DFT results

| formula | symmetry | functional | V/N [Å³ per atom] | measured |
|---|---|---|---|---|
| Sn3La5Cl | P63/mcm, hexagonal | PBEsol | 29.6 | volume 30.57 Å³/atom (diffraction) |
| ordered Cd0.5Mg0.5O | R-3m, rhombohedral | MACE-MPA-0 (machine-learned potential) | 11.6 | - |
| Al7MnZr4 | Amm2, orthorhombic | PBEsol | 17.1 | - |
| diamond-cubic Ge | Fd-3m, cubic | PBEsol | 23.0 | volume 22.64 Å³/atom (298 K, diffraction) |